Computed values

formula  symmetry  experimental value  theory  result
HfSn2  P6222  -  DFT (r2SCAN)  formation energy -0.26 eV/atom
Sc2ZrMoN4  Pmmn  -  DFT (r2SCAN)  shear modulus 189 GPa; Young's modulus 456 GPa
TiVAl2(111)  I4/mmm  -  DFT (PBEsol)  surface energy 2.18 J/m2
CaZnSi  P63/mmc  -  DFT (r2SCAN)  bulk modulus 60 GPa
PdPtS4  P21/c  -  r2SCAN+rVV10  bulk modulus 53 GPa
CaLa2Mg3Ag3As6  P31m  -  DFT (r2SCAN)  density 5.50 g/cm³; energy above competing phases 26 meV/atom; cohesive energy 3.67 eV/atom; states at Fermi level 0.26 per eV per atom
brannerite-type MgV2O6  C2/m  volume = 11.28 Å³/atom (diffraction)  r2SCAN+U  volume 11.2 Å³/atom
caesium astatide (CsAt)  Pm-3m  -  r2SCAN+rVV10  net magnetic moment 0.00 μB/atom